First-principles data

PBEsol predicts that half-Heusler TiIrAs has a volume per atom of 16.9 Å³ per atom. AM05 gives RbNa$_2$CuO$_2$ [I4/mmm, no. 139] a volume per atom of 17.2 Å³ per atom. HSE12 gives Sc$_3$AlN [P6$_3$/mmc, no. 194] a volume per atom of 17.7 Å³ per atom. PBEsol predicts that KGaSiS$_4$ [I$\bar{4}$, no. 82] has a volume per atom of 24.5 Å³ per atom. PBEsol predicts that Rb2KInI3Br [Pm] has a volume per atom of 43.0 Å³ per atom. HSE06 gives Ca2MgRh2 [Immm] a volume per atom of 21.3 Å³ per atom. r2SCAN predicts that YTe [P4/nmm, no. 129] has a volume per atom of 29.2 Å³ per atom. Experiment gives YTe (Fm-3m) a volume of 28.57 Å³/atom (diffraction). HSE06 gives Cu$_2$HgSnSTe$_3$ [Cm, no. 8] a volume per atom of 28.0 Å³ per atom.